Within optB86b-vdW, ScTiAl6 (space group P-6m2) is found to have an average volume per atom of 16.4 A^3/atom.

CdCs$_{2}$F$_{6}$Na (space group Fm$\bar{3}$m) was studied in HSE06 (remark: doubtful: the cell's symmetry or starting geometry may have kept it from a lower structure; without LO-TO splitting), where its highest-frequency Γ mode without LO–TO splitting equals 389 cm⁻¹.

CSi$_{3}$Sn$_{2}$ (space group Imm2) (-1.5% biaxial strain parallel to (100)) was studied in mBEEF, where its average DOS within approximately ±0.2 eV of the Fermi level equals 0.077 states/eV per atom.

Within HISS, AuCaRuSi$_{2}$ (space group I$\bar{4}$m2) (remark: without LO-TO splitting) is found to have a highest-frequency Γ mode without LO–TO splitting of 472 cm⁻¹.

Within TPSS, BaCu$_{2}$GaS$_{4}$ (space group I$\bar{4}$2m) is found to have a calculated electronic band gap of 0.00 eV.

Within DD-r2SCANH, HgBe3S3Se (space group R3m) (-1% uniaxial strain along [11-20]) is found to have a calculated smallest valence-to-conduction band gap at the same k-point of 2.554 eV.

TiSnSe4 (space group C2/m) was studied in rVV10, where its average volume per atom equals 25.0 A^3/atom.

As$_{2}$BiH$_{3}$Sr$_{3}$Zn$_{3}$ (space group R3) (at a pressure of 7.5 GPa) was studied in r2SCAN+D3(BJ)-ATM, where its average volume per atom equals 17.4 A^3/atom.

RbClF2 (space group R-3m) (on the lattice of KClF2) was studied in DD-RSH-CAM, where its calculated electronic band gap equals 9.14 eV.

Within PET-OMAD-S (machine-learned potential), CsP$_{2}$V (space group Fd$\bar{3}$m) (remark: without LO-TO splitting) is found to have a highest-frequency Γ mode without LO–TO splitting of 500 cm⁻¹.

CN$_{2}$NbTa$_{5}$ (space group P3m1) was studied in PET-OMat-S (machine-learned potential), where its second-order elastic constant C$_{44}$ equals 83.52 GPa, its VRH Poisson's ratio equals 0.326, its aggregate compressional wave velocity V$_{P}$ equals 5.149 km/s, its aggregate shear-wave velocity V$_{S}$ equals 2.616 km/s and its θ$_{D}$ from the mean sound velocity equals 364.6 K.

Cd$_{2}$HgS$_{6}$Zn$_{3}$ (space group P3m1) was studied in EV93, where its m$_{h}$* (harmonic average over directions) equals 0.584 m_e.

BiCa$_{2}$Rb$_{2}$Sb (space group P4mm) (-3% strain applied along the [100] axis) was studied in r2SCAN, where its total (electronic + ionic) dielectric constant equals 10.4.

Si (space group Ia-3) was studied in r2SCAN, where its average volume per atom equals 18.3 A^3/atom. Measurements on it find a volume of 18.26 Å³/atom (diffraction).

AlCa$_{2}$Sn$_{3}$ (space group Cm) was studied in PBEsol, where its average DOS within approximately ±0.2 eV of the Fermi level equals 0.497 states/eV per atom, its polycrystalline shear modulus in the Voigt-Reuss-Hill approximation equals 18.05 GPa, its modulus of elasticity (Hill average) equals 47.77 GPa, its VRH Poisson's ratio equals 0.324, its aggregate compressional wave velocity V$_{P}$ equals 3.748 km/s and its aggregate shear-wave velocity V$_{S}$ equals 1.915 km/s.

K2NbO3F (space group I4mm) was studied in vdW-DF3-opt1, where its calculated smallest valence-to-conduction band gap at the same k-point equals 2.551 eV.